Simulation summary

Q: What does r2SCAN meta-GGA give for SrAu2O4 (space group I41/a)?
A: The formation energy is -1.2 eV per atom.

Task: estimate the r2SCAN meta-GGA result for AuLiSb (space group No. 216).
Answer: least plasma energy over polarisations 6.34 eV, share of sunlight that a flat surface absorbs 35 % and transmittance of daylight through a film 10 nm thick 74 %

Q: What does r2SCAN meta-GGA give for Be7SiN6 (space group No. 157) (without spin polarization)?
A: The calculated least direct gap is 4.92 eV.

Task: estimate the r2SCAN meta-GGA result for ScYS2 (space group No. 166).
Answer: formation energy -2.2 eV per atom

Task: estimate the r2SCAN meta-GGA result for TbAg2Si2 (space group I4/mmm) (remark: 4f moments left out).
Answer: magnetic moment 0.0 μB per atom

Task: estimate the r²SCAN+rVV10 result for tungsten difluoride dioxide (WO2F2) (space group No. 9).
Answer: volume 14 Å³ per atom

Q: What does a calculation of effective masses (r²SCAN on HSE06's structure, without spin-orbit coupling) give for rhombohedral lanthanum aluminate?
A: The mean hole mass is 1.80 mₑ, the density-of-states mass of the electrons is 1.32 mₑ, the electron mass in the lightest direction is 0.84 mₑ, the electron mass in the heaviest direction is 0.86 mₑ, the electrons' distance to the next band at their edge is 0.00 eV and the density-of-states mass of the holes is 5.66 mₑ.

Q: What does r²SCAN with spin-orbit coupling give for cubic Laves phase PbAu2?
A: The inversion energy by r2SCAN (negative if inverted) is -1.95 eV.

Task: estimate the r2SCAN meta-GGA result for PtNiP4 (space group No. 14).
Answer: volume 15 Å³ per atom

Q: What does r2SCAN meta-GGA give for GaZn3Li4 (space group No. 115)?
A: The ratio of the second-greatest to the greatest of the three principal plasma energies is 1.

Task: estimate the r2SCAN meta-GGA result for IrLaP (space group No. 194).
Answer: density 9.62 g/cm³, cohesive energy 6.11 eV/atom and states at Fermi level 0.806 per eV per atom

Q: What does r2SCAN meta-GGA give for Ru2AcSi2 (space group No. 139)?
A: The density is 8.49 g/cm³, the energy above competing phases is -166 meV/atom and the states at Fermi level is 0.31 per eV per atom.

Q: What does r²SCAN, for the best-conducting or the mean polarisation give for CdBa2 (space group No. 139) (wavelength: 633, thickness: 10)?
A: The energy of the lowest plasmon for the best-conducting or the mean polarisation is 7.24 eV.

In the lab, La2Zr2O7 (Fd-3m) shows a formation enthalpy of -4102 kJ/mol (powder, 298 K, high-temperature oxide melt drop solution calorimetry).
Task: estimate the r2SCAN meta-GGA result for lanthanum zirconate pyrochlore.
Answer: formation energy -3.8 eV per atom

Q: What does anisotropic Eliashberg theory in PBEsol give for RhHfSi (space group No. 62)?
A: The superconducting temperature by anisotropic Eliashberg theory is 2.8 K.

Task: estimate the r²SCAN+rVV10 result for Pb2RuH6 (space group No. 225).
Answer: density 8.36 g/cm³, energy above competing phases 88 meV/atom and cohesive energy 2.91 eV/atom

Q: What does r²SCAN+rVV10 with independent particles and HSE06's gap, where absorption reaches 1 per μm give for SeBr2Cl2 (space group I-42m) (remark: by direct transitions alone, 0.16 eV above the indirect gap)?
A: The photon energy at which absorption reaches 1 per μm is 3.42 eV.

Task: estimate the r2SCAN meta-GGA result for Na2Sn2O3 (space group R32).
Answer: formation energy -1.5 eV per atom

Task: estimate the HSE06 hybrid DFT result for MgSrH4 (space group No. 36).
Answer: magnetic moment 0.0 μB per atom

Q: What does r²SCAN+D4 give for Nb3SeI7 (space group P3m1)?
A: The density is 5.92 g/cm³ and the energy above competing phases is -32 meV/atom.

Task: estimate the HSE06 hybrid DFT result for Cu2RbI3 (space group No. 63).
Answer: calculated band gap 3.6 eV

Task: estimate the r2SCAN meta-GGA result for MgLi5Si2 (space group No. 115).
Answer: volume 15 Å³ per atom

Task: estimate the HSE06 hybrid DFT result for Bi2CdSnO6 (space group R3).
Answer: magnetic moment 0.0 μB per atom

Q: What does a calculation of effective masses (r²SCAN on HSE06's structure, without spin-orbit coupling) give for BiBa2SbO6 (space group No. 225)?
A: The hole mass in the lightest direction is 0.68 mₑ, the hole mass in the heaviest direction is 0.68 mₑ, the holes' distance to the next band at their edge is 1.37 eV, the electrons' least distance to the next band, among the states near their edge is 2.43 eV and the holes' least distance to the next band, among the states near their edge is 1.27 eV.